At the DFT (PBEsol) level, Ir5Ni [P4/mmm, #123] (-2% biaxial strain in the (110) plane) shows an average volume per atom of 13.2 A^3/atom.
According to r2SCAN-L, Mo2WH3 [Cmcm, #63] has an average volume per atom of 8.8 A^3/atom.
At the BLYP level, KAgSnF6 [P312, #149] shows an average volume per atom of 19.5 A^3/atom.
At the MACE-MPA-0 (machine-learned potential) level, AgCuZnSnTe4 [I-4, #82] shows an average volume per atom of 31.4 A^3/atom.
At the optB88-vdW level, Zr4PdPt [P4/mmm, #123] shows an average volume per atom of 20.1 A^3/atom.
At the rev-vdW-DF2 level, SrScIr4 [F-43m, #216] shows an average volume per atom of 17.8 A^3/atom.
At the DFT (r2SCAN) level, CuAl2 [Cmmm] shows an average volume per atom of 14.2 A^3/atom. When CuAl2 (I4/mcm) is measured, the volume is 14.96 Å³/atom (diffraction).
According to vdW-DF2, GaAl2NP2 [Imm2] (at 1.5 GPa) has an average volume per atom of 17.7 A^3/atom.